{"formula": "RbAlF4", "sg": "P4/mbm", "xc": "HSE06", "computed minimum direct band gap [eV]": 9.80}
{"formula": "demicheleite-(Cl) (bismuth sulfochloride)", "xc": "r²SCAN+D4", "ΔH_f [eV/atom]": -0.82, "experiment": "formation enthalpy -208 kJ/mol, or -0.717 eV per atom (give or take 0.023, at 298 K, from decomposition pressures)"}
{"formula": "antiperovskite SnFe3N", "sg": "Pm-3m", "xc": "PBE", "volumetric mass density [g cm⁻³]": 8.45, "energy relative to competing phases [meV atom⁻¹]": 48, "cohesive energy [eV/atom]": 4.64, "DOS(E_F) [per eV per atom]": 1.02}
{"formula": "ordered Ti2Ge0.5Si0.5C", "sg": "P-6m2", "xc": "r²SCAN", "net spin moment [μB/atom]": 0.00}
{"formula": "GaCoLiH5", "sg": "P21/m", "xc": "r²SCAN", "mean atomic volume [Å³/atom]": 8.6}
{"formula": "tetraphosphorus nonaoxide (P4O9)", "sg": "R3m", "xc": "r²SCAN+D4", "ΔH_f [eV/atom]": -1.99}
{"formula": "VTlNa2Se4", "sg": "I-42m", "xc": "r²SCAN+rVV10", "volumetric mass density [g cm⁻³]": 4.98, "energy relative to competing phases [meV atom⁻¹]": 2, "cohesive energy [eV/atom]": 3.47}
{"formula": "spinel lithium tetrachlorozincate", "xc": "PBE", "ΔH_f [eV/atom]": -1.56}
{"formula": "Ni2La2O5", "sg": "I4/mmm", "xc": "r²SCAN", "net spin moment [μB/atom]": 0.00}
{"formula": "NiCrSi", "sg": "Pnma", "xc": "r²SCAN", "highest magnetic moment on any atom [Bohr magnetons]": 2.89, "modulus of the electron spin polarization P(E_F) [%]": 0.0}
{"formula": "CuNa2P", "sg": "Cmcm", "xc": "r²SCAN+rVV10", "ΔH_f [eV/atom]": -0.45}
{"formula": "Th3O4F4", "sg": "Cmmm", "xc": "PBE0", "mean atomic volume [Å³/atom]": 18.8}
{"formula": "BiZr", "sg": "Cmcm", "xc": "PBE", "mean atomic volume [Å³/atom]": 25.5, "experiment": "volume 24.80 Å³/atom (293 K, diffraction)"}
{"formula": "sodium hexafluoroantimonate (NaSbF6)", "sg": "Fm-3m", "xc": "r²SCAN", "net spin moment [μB/atom]": 0.00}
{"formula": "Al2Ga2La", "sg": "I4/mmm", "xc": "r²SCAN", "mean atomic volume [Å³/atom]": 20.3}
{"formula": "AgHgTeI", "sg": "Pmma", "xc": "HSE06+D3", "net spin moment [μB/atom]": 0.00}
{"formula": "Mg2Cu2ZnSi", "sg": "Cmcm", "xc": "r²SCAN", "ΔH_f [eV/atom]": -0.20}
{"formula": "MnAgF4", "sg": "P21/c", "xc": "r²SCAN+rVV10", "highest magnetic moment on any atom [Bohr magnetons]": 3.26, "μ_0M_s [T]": 0.60, "energy of the lowest non-ferromagnetic order relative to the ferromagnetic state [meV per magnetic atom]": 1}
{"formula": "rock-salt cadmium oxide", "xc": "HSE06+D3", "net spin moment [μB/atom]": 0.00}
{"formula": "NiCdF4", "sg": "P2/c", "case": "start: HSE06", "xc": "G0W0@HSE06", "HSE06+G0W0 band gap [eV]": 6.38, "smallest direct QP gap between same-spin bands from one-shot GW on HSE06 [eV]": 6.41, "spin splitting of the conduction band edge (HSE06+G0W0) [eV]": 0.00, "valence band edge spin splitting (HSE06+G0W0) [eV]": 0.00}
{"formula": "Tc5MoLi7O24", "sg": "Pmn21", "xc": "r²SCAN", "mean atomic volume [Å³/atom]": 12.8}
{"formula": "antifluorite K2ReBr6", "sg": "Fm-3m", "xc": "r²SCAN", "net spin moment [μB/atom]": 0.00}
{"formula": "vanadium monoxide (VO)", "sg": "P3m1", "xc": "r²SCAN+U", "highest magnetic moment on any atom [Bohr magnetons]": 2.18, "μ_0M_s [T]": 0.00}
{"formula": "AgTe", "sg": "Cmcm", "xc": "PBE", "ΔH_f [eV/atom]": 0.02}